Calculated properties

optB88-vdW run on Ge2SiSn (space group #42), under biaxial strain of +1% in the (001) plane finished: mean density of states in a window of roughly ±0.2 eV centred on E_F = 0.064 states/eV per atom, ΔE vs. the undeformed cell = 1.664 meV atom⁻¹, ⟨σ_∥⟩ (tension positive) = 0.899 GPa
GGA-PBEsol run on Co2Mn2N (space group #123) finished: net magnetization = 1.2 Bohr magnetons per atom
r²SCAN+rVV10 run on K2CdF2Br2 (space group P4/mmm) finished: harmonic mean of the directional hole effective masses = 0.953 m0
GFN1-xTB (tight binding) run on 3C-carborundum (space group #216), -3% strain applied along the [110] axis finished: min. optical phonon freq. at Γ (imag. as negative) = 689.2 1/cm
r²SCAN run on MoSe4W, ultrathin sheet, strained +1% along both in-plane axes (remark: without LO-TO splitting) finished: maximum zone-center phonon frequency (no LO-TO splitting) = 338 1/cm
PBE0 run on CdTiO3 (space group Imma) finished: computed band gap = 4.2 eV; vs measured: CdTiO3 (phase not stated): band gap = 2.8 eV
rev-vdW-DF2 run on BiGaSb2Te6 (space group #160), in the BiInSb2Te6 lattice finished: mean density of states in a window of roughly ±0.2 eV centred on E_F = 0.180 states/eV per atom
vdW-DF-cx run on C2K2Pd (space group #164), +1.2% strain applied along the [0001] axis (remark: without LO-TO splitting) finished: maximum zone-center phonon frequency (no LO-TO splitting) = 1784 1/cm; vs measured: unstrained C2K2Pd (P-3m1): highest zone-centre phonon = 1850 cm⁻¹ (powder, Raman)
GGA-PBE run on F6HfZn (space group #225), -3.6% biaxial strain in (110), no Poisson relaxation finished: average nearest-neighbor distance ⟨d_NN⟩ = 1.973 Å, shortest center-to-vertex distance in the Zn coordination polyhedron = 1.943 Å, largest Zn–ligand distance in the first coordination shell = 2.002 Å
GGA-PBEsol run on InGaO3 (space group Cm), +3% uniaxial strain along [001], other dimensions held finished: ΔE vs. the undeformed cell = 7.654 meV atom⁻¹, stress along the uniaxial loading direction (positive for tension) = 7.229 GPa
r²SCAN run on NbO8TaV2 (space group #44), moments aligned ferromagnetically finished: computed band gap = 0.2 eV
GGA-PBEsol run on germanium (space group #139), starting from the Immm structure finished: cell volume per atom = 18 Å³ per atom; vs measured: Ge (Fd-3m): volume = 22.64 Å³/atom (298 K, diffraction)
BLYP run on GeO8Si2Sn (space group #44), under biaxial strain of +1% in the (010) plane finished: computed lowest direct band-gap energy E_dir = 2.247 eV
GGA-PBEsol run on IrRuSi4 (space group #166) finished: ΔH_f = -0.4 eV per atom
PBE+D3(BJ) run on Pt4Se5Te3 (space group #156), +3% strain applied along the [1-100] axis finished: lattice parameter along the a axis = 3.966 Å, lattice parameter c = 19.30 Å, theoretical density = 10.03 g/cm3, average nearest-neighbor distance ⟨d_NN⟩ = 2.595 Å, shortest center-to-vertex distance in the Te coordination polyhedron = 2.640 Å, largest Te–ligand distance in the first coordination shell = 2.693 Å
r²SCAN run on Mg3Te4Zn (space group #215) finished: ΔH_f = -0.9 eV per atom
GLLB-SC run on BrKO3 (space group #160), -3% biaxial strain in (0001), no Poisson relaxation finished: harmonic mean of the directional hole effective masses = 1.091 m0
MACE-MPA-0 (machine-learned potential) run on NiW3 (space group #221) finished: cell volume per atom = 15 Å³ per atom
r²SCAN run on Hg3MgS4 (space group #6) finished: m_e* = 0.09 m0
GGA-PBEsol run on cerium(III) vanadium(III) oxide (space group #221) (remark: doubtful) finished: largest local spin magnetic moment μ_spin = 0.983 μ_B
GGA-PBEsol run on PbCuOS (space group Pmmm) finished: ΔH_f = -0.3 eV per atom
LDA run on silver(I) nitrite (space group #44), +2.4% strain applied along the [100] axis finished: computed band gap = 0.9 eV
LDA run on NbTiMoN3 (space group Amm2), +0.8% biaxial strain in the (001) plane finished: cell volume per atom = 10 Å³ per atom
r²SCAN run on zirconium(IV) oxide (space group #137) (remark: without LO-TO splitting) finished: maximum zone-center phonon frequency (no LO-TO splitting) = 647 1/cm; vs measured: highest zone-centre phonon = 648 cm⁻¹ (tetragonal, powder, Raman spectroscopy)